{"compound": "Ge2TeSe", "space_group": "R-3m", "method": "r2SCAN+rVV10", "compression modulus [GPa]": 59, "experiment": "Ge2TeSe (alloy, R3m): bulk modulus = 43 GPa (synchrotron powder XRD in a diamond anvil cell)"}
{"compound": "monoclinic RuTcO4", "space_group": "No. 4", "method": "r²SCAN", "compression modulus [GPa]": 215}
{"compound": "NbBe12", "space_group": "Fm-3c", "method": "r²SCAN", "compression modulus [GPa]": 130, "experiment": "NbBe12 (D2b, I4/mmm): bulk modulus = 177 GPa"}
{"compound": "cubic RbFe3O5", "space_group": "No. 202", "method": "r2SCAN+U", "compression modulus [GPa]": 59}
{"compound": "trigonal MnAl3N4", "space_group": "No. 156", "method": "r²SCAN", "compression modulus [GPa]": 196}
{"compound": "hexagonal La3NiInS7", "space_group": "No. 173", "method": "r²SCAN", "compression modulus [GPa]": 49}
{"compound": "trigonal SnSbTe", "space_group": "No. 164", "method": "r2SCAN+rVV10", "compression modulus [GPa]": 28}
{"compound": "Tm2S3", "space_group": "P2/m", "method": "r²SCAN", "compression modulus [GPa]": 37}
{"compound": "rutile GeO2", "space_group": "No. 136", "method": "r²SCAN", "compression modulus [GPa]": 252, "experiment": "bulk modulus = 265 GPa (rutile type, K' fixed at 4, high-pressure X-ray diffraction)"}
{"compound": "trigonal Sr7Ni2Pd15", "space_group": "No. 164", "method": "PBEsol", "compression modulus [GPa]": 103}
{"compound": "monoclinic Ba2Mn2Fe7AlO16", "space_group": "No. 3", "method": "r2SCAN+U", "compression modulus [GPa]": 116}
{"compound": "hexagonal Hf2VMn3", "space_group": "No. 194", "method": "r²SCAN", "compression modulus [GPa]": 87}
{"compound": "ZrIn", "space_group": "P4/mmm", "method": "r²SCAN", "compression modulus [GPa]": 101}
{"compound": "alpha-quartz SiO2", "space_group": "P3221", "method": "r²SCAN", "compression modulus [GPa]": 38, "experiment": "bulk modulus = 36.5 GPa (quartz)"}
{"compound": "tetragonal CsMn2TlSb2", "space_group": "No. 99", "method": "r2SCAN+rVV10", "compression modulus [GPa]": 25}
{"compound": "monoclinic Cu6B12O25", "space_group": "No. 5", "method": "r2SCAN+U", "compression modulus [GPa]": 190}
{"compound": "Fe3Rh4In", "space_group": "Im-3m", "method": "r²SCAN", "compression modulus [GPa]": 202}
{"compound": "tetragonal Mn4Cu2Au2N", "space_group": "No. 139", "method": "r²SCAN", "compression modulus [GPa]": 128}
{"compound": "monoclinic Cs2CdSe3", "space_group": "No. 9", "method": "r2SCAN+rVV10", "compression modulus [GPa]": 19}
{"compound": "tetragonal Mn2Co4SiAs", "space_group": "No. 123", "method": "r²SCAN", "compression modulus [GPa]": 219}
{"compound": "orthorhombic Zn2InAsN4", "space_group": "No. 31", "method": "r²SCAN", "compression modulus [GPa]": 163}
{"compound": "Ag2TcBr6", "space_group": "P-31m", "method": "r²SCAN", "compression modulus [GPa]": 41}
{"compound": "monoclinic PdAs4", "space_group": "No. 14", "method": "r²SCAN", "compression modulus [GPa]": 80}
{"compound": "tetragonal Ni2Pd2Au", "space_group": "No. 139", "method": "r²SCAN", "compression modulus [GPa]": 183}